Simulation summary

We ran PBE on Hf3Ti2N5 in R-3m ((0001) biaxial strain, ε = -0.75%) and found that its N(E) within ~0.2 eV of EF is 0.324 states/eV per atom.
When TiSiC2 in P3m1 (P3m1 order with 12% unlike pairs) is calculated with SevenNet-l3i5 (machine-learned potential), the V/N is 12 Å³/atom.
When La2BiAlO6 in P4/mmm is calculated with PBE (remark: doubtful: it includes the strain energy of another functional's geometry), the formation energy per atom is -2.2 eV/atom.
We ran PBE on ScCu2GaO4 in C2/m (remark: doubtful) and found that its direction-averaged hole mass mh (harmonic mean) is 5.372 m₀.
When CuPt-ordered Ga2PAs ((0001) biaxial strain, ε = +0.75%) is calculated with GFN1-xTB (tight binding), the E_strained − E_unstrained is 1.013 meV per atom and the average in-plane stress (tensile positive) is 0.966 GPa.
When NiFe in Pm-3m is calculated with MACE-MPA-0 (machine-learned potential) (remark: without LO-TO splitting), the highest phonon wavenumber at q = 0 (without LO–TO splitting) is 199 cm⁻¹.
When Ru2Co3Zn5 in P-6m2 is calculated with PBE, the total magnetic moment per atom is 0.3 μ_B/atom.
When Ta2Ga3 in P4/m is calculated with PBE, the V/N is 16 Å³/atom.
When Sr2BiTaO6 in Amm2 is calculated with HSE06@PBE, the theoretical energy gap is 4.5 eV.
We ran PBEsol on Ca2TiSnO6 in P4/mmm (remark: doubtful) and found that its me* is 0.63 m₀.
We ran HSEsol on MoSTe in P63mc and found that its theoretical energy gap is 0.8 eV.
When cubic ZrO2 in Fm-3m is calculated with MACE-MPA-0 (machine-learned potential), the V/N is 11 Å³/atom. Experiment gives it a volume of 10.99 Å³/atom (diffraction).
We ran HSE06@PBE on KTaO3 in Pm-3m and found that its theoretical smallest valence-to-conduction band gap at the same k-point is 4.502 eV. In experiments on it, the smallest direct gap is 4.15 eV (295 K, spectroscopic ellipsometry).
We ran RPBE on a sheet of In2GaSe4 (+1.5% biaxial strain in its plane) (remark: doubtful) and found that its work function φ is 4.0 eV.
When an atomically thin sheet of BiSbS3 (biaxial in-plane strain ε = +3%) is calculated with PBEsol+D3(BJ) (remark: doubtful), the electron affinity (EA) is 5.6 eV.
When HfSSe in Cm is calculated with HSE06, the theoretical smallest valence-to-conduction band gap at the same k-point is 1.598 eV.
When PtAg3 in Pm-3m ((001) plane strained biaxially by +2.25%, remaining dimensions unchanged) is calculated with SevenNet-l3i5 (machine-learned potential), the E_strained − E_unstrained is 13.55 meV per atom and the average in-plane stress (tensile positive) is 5.282 GPa.
When PbSrHf2O6 in Pmm2 is calculated with r²SCAN, the theoretical smallest valence-to-conduction band gap at the same k-point is 3.953 eV.
When LaV2BiO6 in R32 is calculated with PBEsol, the N(E) within ~0.2 eV of EF is 0.609 states/eV per atom, the spin polarisation near the Fermi level is 91.56 % and the maximum local spin moment is 1.673 Bohr magnetons.
When calcite-type FeBO3 in R-3c is calculated with LDA (remark: not the ground state), the total magnetic moment per atom is 1.0 μ_B/atom.
We ran PBE on defect chalcopyrite ZnIn2Se4 and found that its V/N is 28 Å³/atom. When it is measured, the volume is 26.60 Å³/atom (diffraction).
When FeCoNi2 in Pmm2 (+2.4% biaxial strain in the (010) plane) is calculated with PET-OMat-S (machine-learned potential), the V/N is 11 Å³/atom.
When GeZr2SiO8 in I-4 is calculated with LDA (remark: doubtful: it includes the strain energy of another functional's geometry), the formation energy per atom is -3.3 eV/atom.
We ran PET-OMat-S (machine-learned potential) on PtTe in P63/mmc and found that its V/N is 22 Å³/atom. In the lab, it shows a volume of 19.93 Å³/atom (diffraction).
We ran PBEsol on Li4InVO6 in Cm (-0.5% biaxial strain in the (001) plane) and found that its E_strained − E_unstrained is 0.231 meV per atom and its average in-plane stress (tensile positive) is -0.449 GPa.
When In2SeS in P-3m1 (+1% biaxial strain in the (0001) plane) is calculated with LDA, the theoretical smallest valence-to-conduction band gap at the same k-point is 0.182 eV.
When PbSnTe2 in P4/mmm is calculated with PBE, the bulk modulus B0 is 40 GPa.
We ran rVV10 on WMoSe4 in P-6m2 (remark: without LO-TO splitting) and found that its highest phonon wavenumber at q = 0 (without LO–TO splitting) is 329 cm⁻¹.
When an atomically thin sheet of CoCl2 (biaxial in-plane strain ε = +1.2%) is calculated with PBE, the average nearest-neighbor distance ⟨dNN⟩ is 2.451 Å, the height difference Δz between the highest and lowest atoms is 2.612 Å, the smallest first-neighbour distance of chlorine is 2.451 Å and the maximum first-shell Cl–neighbour separation r_max is 2.451 Å.
When ilmenite-type LiTaO3 is calculated with r²SCAN, the direction-averaged hole mass mh (harmonic mean) is 1.808 m₀.
We ran PBE on CaMgCo2Al8 in Cmmm ((001) biaxial strain, ε = +2%) and found that its V/N is 18 Å³/atom.
We ran vdW-DF-C09 on an atomically thin sheet of MoSSe and found that its direction-averaged hole mass mh (harmonic mean) is 0.672 m₀.